First-principles data

formula; space group; system; functional; volume [Å³ per atom]; measured
B1 MgTe; -; NaCl-type starting structure; PET-OMat-S (machine-learned potential); 26.6; MgTe (P63mc): volume = 33.00 Å³/atom (diffraction)
orthorhombic Ni2Si; -; -; GGA-PBE; 11.0; volume = 10.87 Å³/atom (diffraction)
RuCoNi intermetallic; P3m1, No. 156; -; GGA-PBEsol; 11.5; -
ordered Ca0.5Sr0.5TiO3; P4/mmm, No. 123; -; MACE-MPA-0+D3(BJ) (machine-learned potential); 11.8; -
ordered Ga0.75In0.25N; P3m1, No. 156; -; GGA-PBEsol; 12.4; -
Co2PdNi intermetallic; R-3m, No. 166; (0001)-plane biaxial strain: -2%; MACE-MPA-0 (machine-learned potential); 12.0; -
ordered FeGe0.25Si0.75; R3, No. 146; (0001)-plane biaxial strain: +2%; GGA-PBE; 11.7; -
SiGe5P8; Pm; -; GGA-PBE; 23.3; -